{"compound": "rhombohedral In₃Ga₂N₅", "space_group": "R3m", "system": "neutral interstitial nitrogen (Nᵢ), 30-atom cell, from the pure elements", "method": "r2SCAN+rVV10", "remark": "doubtful: it includes the strain energy of another functional's geometry", "defect formation energy [eV]": 2.93}
{"compound": "YCuMoWO8", "space_group": "P1", "method": "vdW-DF", "theoretical band gap [eV]": 0.95}
{"compound": "BaSr", "system": "(001) slab, about 10 Å thick, with Ca for the outermost Sr", "method": "PBEsol", "mean distance to the nearest neighbour [Å]": 4.058, "height between the outermost atoms [Å]": 7.386, "distance from a replaced site to the nearest atom of the rest of the film [Å]": 3.988}
{"compound": "Hf3TiSe8", "space_group": "P-3m1", "system": "P substituting for Se (site 3 of 4), 1 in 24", "method": "HSE06+D3(BJ)", "substitution energy [eV]": 1.89}
{"compound": "triclinic MgZn₃Bi₂Sb₂N₈", "space_group": "P1", "method": "MACE-MPA-0+D3(BJ) (machine-learned potential)", "remark": "doubtful: it relaxed to a cell whose proportions differ from the given one's by over 8%", "bulk modulus [GPa]": 125}
{"compound": "lonsdaleite Si", "system": "cadmium on a lattice site (Cd_{Si}), 1 in 48", "method": "SevenNet-l3i5 (machine-learned potential)", "substitution energy [eV]": 1.34}
{"compound": "monoclinic Pt₅Ni₄", "space_group": "C2/m", "system": "(100)-oriented surface, 8.0 Å film", "method": "MACE-MPA-0 (machine-learned potential)", "surface energy [J/m²]": 2.04}
{"compound": "cubic Nb₃Ga₂C", "space_group": "P4₁32", "system": "tungsten replacing niobium (W_{Nb}), 1 in 12", "method": "rVV10", "substitution energy [eV]": 1.11}
{"compound": "orthorhombic VW₃C₄", "space_group": "Fmm2", "method": "PBEsol", "energy of formation [eV per atom]": -0.21}
{"compound": "rhombohedral Hf₆C₅", "space_group": "R3̄m", "system": "neutral carbon vacancy defect (Vac_{C}) (3-fold site), 33-atom cell, C-rich", "method": "HSE06", "remark": "doubtful: it includes the strain energy of another functional's geometry", "defect formation energy [eV]": 2.59}
{"compound": "Mg2La2Sb2N", "space_group": "I4/mmm", "system": "(001) surface, 8.0 Å film", "method": "LDA", "work function [eV]": 2.41}
{"compound": "tetragonal CoNi₅", "space_group": "P4/mmm", "method": "EAM (force field)", "volume [Å³ per atom]": 11.3}
{"compound": "tetragonal Fe₄CoNi₁₁", "space_group": "P4/mmm", "system": "copper replacing iron (Cu_{Fe}) (site 3 of 3), 25% Cu", "method": "optB88-vdW", "density of states within about 0.4 eV of the Fermi level [states/eV per atom]": 0.944, "spin polarisation near the Fermi level [%]": -56.01, "net spin moment of the cell [μB]": 16.25, "largest spin moment on one atom [μB]": 2.775}
{"compound": "RbMnP", "space_group": "P4/nmm", "system": "neutral H interstitial, 24-atom cell, from the pure elements", "method": "r2SCAN", "remark": "doubtful: it includes the strain energy of another functional's geometry", "defect formation energy [eV]": -0.16}
{"compound": "Mg3N2", "space_group": "Ia-3", "system": "W substituting for Mg, 1 in 24", "method": "HSE06", "theoretical widest gap near the Fermi level [eV]": 1.619, "theoretical gap between filled and empty levels [eV]": 0.431, "net spin moment of the cell [μB]": 2, "expt.": "undoped Mg3N2 (Ia-3): band gap 2.8 eV"}
{"compound": "Y3AgIn5", "space_group": "P31m", "method": "HSE06", "density of states within about 0.4 eV of the Fermi level [states/eV per atom]": 0.378}